{"formula": "Cr4Ir7Sn6", "sg": "Im-3m", "xc": "GGA-PBE", "volume [Å³/atom]": 17.8}
{"formula": "SrAl2ZrO6", "sg": "Imm2", "case": "+1.6% biaxial strain in the (001) plane, other dimensions held", "xc": "MACE-MPA-0 (machine-learned potential)", "energy relative to the unstrained cell [meV/atom]": 5.986, "mean in-plane stress, positive in tension [GPa]": 5.412}
{"formula": "Co1 Mn2 Pd1", "sg": "P4/mmm", "case": "uniaxial [001] strain of +2%", "xc": "GGA-PBEsol", "remark": "doubtful", "density of states within about 0.2 eV of the Fermi level [states/eV per atom]": 0.584}
{"formula": "Al4 Co1 Cu1", "sg": "P4/mmm", "xc": "r²SCAN", "volume [Å³/atom]": 15.2}
{"formula": "Cd1 Pb1 Se2", "sg": "P3m1", "xc": "PET-MAD-S 1.6+D3(BJ) (machine-learned potential)", "energy of formation [eV/atom]": -0.56}
{"formula": "palladium", "sg": "I4/mmm", "xc": "GFN1-xTB (tight binding)", "volume [Å³/atom]": 15.8, "experiment": "Pd (Fm-3m): volume 14.75 Å³/atom (diffraction)"}
{"formula": "tin dioxide", "sg": "P3121", "xc": "r²SCAN", "lowest optical phonon at the zone centre (negative if imaginary) [cm⁻¹]": 102.2}
{"formula": "indium(III) telluride", "case": "nanosheet, isotropic in-plane strain of +0.75%", "xc": "DFT-LDA", "mean distance to the nearest neighbour [Å]": 2.891, "height between the outermost atoms [Å]": 6.897, "shortest distance from Te to its first shell of neighbours [Å]": 2.839, "longest distance from Te to its first shell of neighbours [Å]": 3.098}
{"formula": "Bi1 Sb1 Se4 Tl2", "sg": "C2/m", "case": "-2% (010) biaxial strain", "xc": "HSEsol", "remark": "doubtful: the step to a band edge, which was taken from another method's bands, may not hold here", "calculated smallest direct gap [eV]": 0.272}
{"formula": "cubic strontium titanate", "sg": "Pm-3m", "xc": "optB88-vdW", "remark": "without LO-TO splitting", "top optical phonon [cm-1]": 530, "experiment": "highest zone-centre phonon 546 cm⁻¹ (cubic perovskite, earlier experimental reports)"}
{"formula": "Ag1 Gd2 P1 Si1", "sg": "Cmc21", "xc": "PBE+U", "energy of formation [eV/atom]": -0.80}
{"formula": "Al2 La1 Lu1 O6", "sg": "P4/mmm", "case": "under 6 GPa", "xc": "PET-OMAD-S+D3(BJ) (machine-learned potential)", "volume [Å³/atom]": 9.9}